Ag₂CdSiSe₄ (I4̄2m, #121) / r2SCAN+rVV10 / cell volume per atom 25.3 Å³ per atom
FeSb₂ (iron diantimonide) (Pnnm, #58) / r2SCAN meta-GGA / cell volume per atom 21.1 Å³ per atom [observed: volume 20.32 Å³/atom (diffraction)]
GdTl₃ (Pm3̄m, #221) / r2SCAN meta-GGA / cell volume per atom 26.8 Å³ per atom [observed: volume 25.79 Å³/atom (diffraction)]
CuTaMo₂S₆ (P6₃/mcm, #193) / DFT (PBE) / cell volume per atom 17.4 Å³ per atom
EuPtSi₃ (I4mm, #107) / DFT (PBE) / cell volume per atom 18.1 Å³ per atom
MoAlB MAB phase / r2SCAN meta-GGA / cell volume per atom 11.6 Å³ per atom [observed: volume 11.61 Å³/atom (diffraction)]
Rb2S (P-62m) / r2SCAN+rVV10 / cell volume per atom 34.0 Å³ per atom [observed: Rb2S (Fm-3m): volume 37.31 Å³/atom (diffraction)]
UAu₅ (F4̄3m, #216) / r2SCAN meta-GGA / cell volume per atom 20.0 Å³ per atom